{"formula": "alpha-BeBr2", "xc": "rev-vdW-DF2", "volume per atom [Å^3/atom]": 26.4, "experiment": "volume = 26.77 Å³/atom (diffraction)"}
{"formula": "NiRu5Ta2Ti2", "sg": "P4mm", "xc": "PET-OMat-S (machine-learned potential)", "volume per atom [Å^3/atom]": 14.8}
{"formula": "Co5Fe2", "sg": "I4/mmm", "case": "biaxially strained by -0.5% in the (001) plane", "xc": "r²SCAN", "remark": "doubtful", "volume per atom [Å^3/atom]": 11.1}
{"formula": "MoReO6", "sg": "P4/mmm", "xc": "LDA", "volume per atom [Å^3/atom]": 13.1}
{"formula": "ferroelectric NaNO2", "case": "uniaxially strained by +0.8% along [001]", "xc": "MACE-MPA-0+D3(BJ) (machine-learned potential)", "volume per atom [Å^3/atom]": 13.4, "experiment": "unstrained NaNO2 (Imm2): volume = 13.00 Å³/atom (30 K, diffraction)"}
{"formula": "L12 AlZr3", "xc": "MACE-MPA-0 (machine-learned potential)", "volume per atom [Å^3/atom]": 21.0, "experiment": "volume = 21.18 Å³/atom (diffraction)"}
{"formula": "AlGaGd2O6", "sg": "R3", "xc": "MACE-MPA-0 (machine-learned potential)", "volume per atom [Å^3/atom]": 12.2}
{"formula": "Ni4Si3Ge", "sg": "Pm", "xc": "PBEsol", "volume per atom [Å^3/atom]": 12.2}
{"formula": "RhSn", "sg": "P213", "case": "+1% uniaxial strain along [110]", "xc": "PET-MAD-S 1.6 (machine-learned potential)", "volume per atom [Å^3/atom]": 17.1, "experiment": "unstrained RhSn (P213): volume = 16.90 Å³/atom (diffraction)"}
{"formula": "VCuAgO3", "sg": "Pnna", "xc": "PBE+U", "volume per atom [Å^3/atom]": 11.5}
{"formula": "GaAlO3", "sg": "R3m", "case": "-1.6% biaxial strain in the (11-20) plane", "xc": "PBEsol", "volume per atom [Å^3/atom]": 9.4}
{"formula": "B2 TiZn", "sg": "Pm-3m", "xc": "PBE", "volume per atom [Å^3/atom]": 15.6}
{"formula": "GeBi2Te4", "sg": "I-4m2", "xc": "PBE", "volume per atom [Å^3/atom]": 34.0, "experiment": "GeBi2Te4 (R-3m): volume = 29.61 Å³/atom (diffraction)"}
{"formula": "SiC", "sg": "P3m1", "xc": "PBE+D3(BJ)", "volume per atom [Å^3/atom]": 10.3, "experiment": "SiC (24-layer polytype, R3m): volume = 10.37 Å³/atom (diffraction)"}
{"formula": "Al2NiCo", "sg": "P4/mmm", "xc": "PBE", "volume per atom [Å^3/atom]": 11.9}
{"formula": "TiAsCl", "sg": "P3m1", "case": "biaxially strained by -0.5% in the (0001) plane", "xc": "PET-OMAD-S+D3(BJ) (machine-learned potential)", "volume per atom [Å^3/atom]": 18.3}
{"formula": "GaSb-I", "xc": "PBE+D4", "volume per atom [Å^3/atom]": 29.0}
{"formula": "cubic antiperovskite Ca3NP", "xc": "LDA", "volume per atom [Å^3/atom]": 19.9, "experiment": "volume = 21.16 Å³/atom (diffraction)"}
{"formula": "AlInPAs", "sg": "P3m1", "case": "biaxially strained by -1.6% in the (0001) plane", "xc": "GFN1-xTB (tight binding)", "volume per atom [Å^3/atom]": 23.1}
{"formula": "Ga2AlAs3", "sg": "Imm2", "case": "+1.5% biaxial strain in the (001) plane", "xc": "PET-OMat-S (machine-learned potential)", "volume per atom [Å^3/atom]": 24.1}
{"formula": "AlCu2Ni", "sg": "Cmmm", "case": "biaxially strained by -1.5% in the (010) plane", "xc": "EAM (force field)", "remark": "doubtful: it relaxed to a cell whose proportions differ from the given one's by over 8%", "volume per atom [Å^3/atom]": 12.7}
{"formula": "In3GaTe4", "sg": "P3m1", "case": "-1% biaxial strain in the (0001) plane", "xc": "PET-OMAD-S+D3(BJ) (machine-learned potential)", "volume per atom [Å^3/atom]": 31.0}
{"formula": "ZnLiB2", "sg": "P-6m2", "case": "4 GPa", "xc": "PBE", "volume per atom [Å^3/atom]": 10.0}
{"formula": "Ir3NiSi4", "sg": "Pm", "xc": "revPBE", "volume per atom [Å^3/atom]": 14.2}
{"formula": "AuAl", "sg": "Fd-3m", "xc": "LDA", "volume per atom [Å^3/atom]": 16.5}
{"formula": "anatase TiO2", "sg": "I41/amd", "case": "+1.5% biaxial strain in the (100) plane", "xc": "GFN1-xTB (tight binding)", "volume per atom [Å^3/atom]": 10.3, "experiment": "unstrained TiO2 (I41/amd): volume = 11.36 Å³/atom (diffraction)"}
{"formula": "fcc Cu", "case": "6 GPa", "xc": "GFN1-xTB (tight binding)", "volume per atom [Å^3/atom]": 13.0, "experiment": "Cu (Fm-3m) at ambient pressure: volume = 11.81 Å³/atom (diffraction)"}
{"formula": "SiIn", "sg": "F-43m", "xc": "LDA", "volume per atom [Å^3/atom]": 26.4}
{"formula": "AgGaSSe", "sg": "Pc", "case": "P1 order with 50% unlike pairs", "xc": "PBE", "volume per atom [Å^3/atom]": 24.0}
{"formula": "Se", "sg": "C2/m", "case": "1.5 GPa", "xc": "LDA", "volume per atom [Å^3/atom]": 22.0, "experiment": "Se (P21/c) at ambient pressure: volume = 29.81 Å³/atom (299 K, diffraction)"}
{"formula": "NbBiPb2O6", "sg": "Amm2", "case": "biaxially strained by -1% in the (010) plane", "xc": "MACE-MPA-0 (machine-learned potential)", "volume per atom [Å^3/atom]": 17.4}
{"formula": "VMoTa2C4", "sg": "C2/m", "xc": "r²SCAN", "volume per atom [Å^3/atom]": 10.5}